DFT results

At the DFT-PBEsol level, CdZn4O5 [I-4m2] (remark: doubtful: the gap is so narrow that the bands may be inverted) shows a mean electron effective mass of 0.06 electron masses.
At the PET-OMat-S (machine-learned potential) level, TeO₂Se [P4/mmm, No. 123] shows a bulk modulus of 57 GPa.
At the PBEsol+D3(BJ) level, NaAu3Se2 [P-3m1] (remark: without LO-TO splitting) shows a highest zone-center phonon frequency of 254 cm⁻¹.
At the DFT-r2SCAN level, HfMoN₂ [P-3m1, No. 164] shows a mean Fermi velocity of 3.923 10⁵ m/s.
According to GFN1-xTB (tight binding), Ir7Pt [Cmmm] (+1.2% biaxial strain in the (010) plane) has an energy relative to the unstrained cell of 5.077 meV/atom and a mean in-plane stress, positive in tension of 3.412 GPa.
At the CHGNet 0.3.0 (machine-learned potential) level, RuWO₅ [Amm2, No. 38] shows a volume of 13.5 Å³ per atom.
According to DFT-PBE, TiSiO₄ [Pmma, No. 51] has a volume of 20.8 Å³ per atom.
At the DFT-PBE level, CoPO₄ [P3₁21, No. 152] shows a density of states within about 0.4 eV of the Fermi level of 0.414 states/eV per atom, a spin polarisation near the Fermi level of -93.65 % and a largest spin moment on one atom of 2.722 μB. Measurements on CoPO4 (Pnma) find an ordered moment of 3.1 μB (for Co, neutron powder diffraction).
According to rigid-ion Morse (force field), MnZrO₃ [R-3, No. 148] (+0.8% uniaxial strain parallel to [1-100]) has a volume of 12.7 Å³ per atom.
At the PBE+U level, Ba₂LuMn₃O₇ [Pmmm, No. 47] shows a lattice constant a of 3.888 Å, a lattice constant b of 4.053 Å and a lattice constant c of 11.81 Å.
At the B3PW91 level, WMoSe₄ [P-6m2, No. 187] ((0001) in-plane biaxial strain of +2.25%) shows a calculated band gap of 1.59 eV. Experimentally, Mo0.5W0.5Se2 (monolayer, P63/mmc) has an optical gap of 1.57 eV (monolayer, 300 K, photoluminescence).
According to RPBE, omeiite (OsAs2) [Pnnm] has a volume of 18.1 Å³ per atom. Experiment gives it a volume of 16.82 Å³/atom (diffraction).
At the DFT-PBEsol level, AlGaCO [R3m, No. 160] shows a lattice constant a of 3.244 Å, a lattice constant c of 15.72 Å, a density of 4.335 g/cm³, a mean distance to the nearest neighbour of 1.930 Å, a shortest distance from C to its first shell of neighbours of 1.917 Å and a longest distance from C to its first shell of neighbours of 1.922 Å.
According to SevenNet-0 (machine-learned potential), LaSnScTiO6 [F-43m] has a volume of 12.9 Å³ per atom.
At the DFT-PBEsol level, La₃Si₂ [P4/mbm, No. 127] shows a density of states within about 0.2 eV of the Fermi level of 1.118 states/eV per atom.
At the DFT-PBEsol level, delafossite AgInO2 [R-3m] (-3.6% biaxial strain in the (10-10) plane, other dimensions held) (remark: without LO-TO splitting) shows a highest zone-center phonon frequency of 687 cm⁻¹. Experiment gives unstrained AgInO2 (3-layer polytype, R-3m) a highest zone-centre phonon of 614 cm⁻¹ (powder, Raman).
At the DFT-PBEsol level, HfMoS4 [P-4m2] shows a volume of 18.2 Å³ per atom.
According to DFT-PBE, SnCO4 [Cc] has a mean electron effective mass of 0.59 electron masses.
At the DFT-PBE level, Ga₅AlN₆ [P31m, No. 157] (+1% uniaxial strain parallel to [11-20]) shows a mean electron effective mass of 0.19 electron masses.
At the DFT-PBEsol level, WTiO4 [Cmmm] (+2.4% uniaxial strain along [010]) shows a longest distance from W to its first shell of neighbours of 2.031 Å and a mean transverse strain of -0.399 %.
At the MACE-MPA-0 (machine-learned potential) level, Ni₂Cu₃ [R-3m, No. 166] (+1% uniaxial strain parallel to [0001]) shows a volume of 11.5 Å³ per atom.
According to SCAN, alpha-MoB2 [P6/mmm] has a density of states within about 0.2 eV of the Fermi level of 0.472 states/eV per atom and a mean Fermi velocity of 6.805 10⁵ m/s.
At the SevenNet-0 (machine-learned potential) level, ScYAl₂O₆ [P-3m1, No. 164] shows a formation energy of -3.27 eV per atom.
According to DFT-PBE, NiLi [Pm-3m, No. 221] has a calculated band gap of 0.00 eV.
According to HSE06@PBE, In2GeSiO7 [Cm] (+2.4% biaxial strain in the (001) plane, other dimensions held) has a calculated band gap of 3.81 eV.
At the DFT-r2SCAN level, LiScCo₄Se₈ [F-43m, No. 216] shows a lowest optical phonon at the zone centre (negative if imaginary) of 91.24 cm⁻¹.
At the DFT-PBEsol level, a freestanding sheet of PtAsF (uniaxially strained in-plane by +1.5%, normal to a shortest lattice vector) shows an energy relative to the unstrained cell of 0.837 meV/atom and a uniaxial stress, positive in tension of 0.647 N/m.
According to DFT (LDA), Pd₂Ni₂GeSi [P-6m2, No. 187] (remark: doubtful: it includes the strain energy of another functional's geometry) has a formation energy of -0.44 eV per atom.
According to DFT-PBEsol, RuCoGeSi [P4mm, No. 99] (keeping the RuIrGeSi lattice) has a calculated band gap of 0.00 eV.
According to DFT-PBE, MgP₂Cr₂O₁₀ [P1, No. 1] has a density of 3.431 g/cm³, a mean distance to the nearest neighbour of 1.636 Å, a lattice constant a of 5.229 Å, a lattice constant b of 5.323 Å, a lattice constant c of 6.879 Å and a mean distance from the Cr site to its 6 nearest neighbours of 1.921 Å.
At the DFT (LDA) level, a freestanding sheet of SnSe shows a lowest optical phonon at the zone centre (negative if imaginary) of 46.72 cm⁻¹.
According to GW (G₀W₀@PBE), BN [F-43m, No. 216] has a calculated smallest direct gap of 11.06 eV. In experiments on BN (hexagonal (h-BN), P63/mmc), the smallest direct gap is 6.4 eV (film, 300 K, photocurrent spectroscopy).